Computed values

Task: estimate the PBE+D3(BJ) result for ordered Rb0.5Li0.5Au (No. 123) (at 8 GPa) (remark: doubtful).
Answer: ⟨v_F⟩ 5.432 10⁵ m/s

Q: What does optB88-vdW give for Ti5Ga4 (No. 193) (+1% uniaxial strain along [0001])?
A: The density of states N(E) averaged over approximately E_F ± 0.4 eV is 1.101 states/eV per atom.

Q: What does PBE give for TaMoC2 (P4/mmm) (+2% uniaxial strain along [110])?
A: The cell parameter a is 3.153 angstrom, the lattice constant c is 4.412 angstrom, the ρ is 11.39 g/cm3, the ⟨d_NN⟩ is 2.203 angstrom, the minimum first-shell distance around Ta is 2.203 angstrom and the longest Ta bond length in the first coordination shell is 2.256 angstrom.

Q: What does PBE give for rock-salt LaN (Fm-3m)?
A: The B_0 is 123 GPa.
Experiment gives LaN (Fm-3m) a bulk modulus of 135.5 GPa (powder, high-pressure XRD).

Q: What does PET-OMat-S (machine-learned potential) give for Hf4Sn2CN (No. 164)?
A: The heat of formation is -0.9 eV per atom.

Task: estimate the RPBE result for a sheet of GeSb2SeTe3 (remark: doubtful: the gap is so narrow that the bands may be inverted).
Answer: electron effective mass 0.10 m0

Q: What does PBE+D3(BJ) give for AuHO (No. 39) (-2.4% biaxial strain in the (100) plane) (remark: doubtful)?
A: The cell parameter a is 4.183 angstrom, the lattice parameter b is 6.352 angstrom and the strain perpendicular to the (100) plane is 2.111 %.

Task: estimate the LAK result for Mg14SnSb (No. 38).
Answer: density of states N(E) averaged over approximately E_F ± 0.4 eV 0.379 states/eV per atom